Calculated properties

Task: estimate the MACE-MPA-0 (machine-learned potential) result for Al3 Co4 Si1 (P4/mmm, No. 123).
Answer: average volume per atom 11.3 Å³/atom

Q: What does DFT-HSE06 give for orthorhombic LaTaO4?
A: The unit cell dimension a is 3.940 Å, the b is 14.80 Å, the cell parameter along the c axis is 5.633 Å, the D_calc is 7.762 g/cm^3, the average nearest-neighbour interatomic distance is 2.020 Å and the average distance between La and its 9 nearest neighbours is 2.626 Å.
In experiments on it, a = 3.946, b = 14.706, c = 5.664 Å (diffraction, on the paper's own axes).

Task: estimate the r2SCAN+rVV10 result for D023 ZrAl3 (I4/mmm, No. 139).
Answer: E_f -0.53 eV atom⁻¹
Measurements on it find a formation enthalpy of -196 kJ/mol, or -0.5079 eV/atom (Knudsen effusion).

Q: What does HISS give for Ag2 Al1 O4 Sc1 (P2/c, No. 13) (m/n superlattice, m = 2, n = 2)?
A: The effective mass of electrons is 0.61 m0.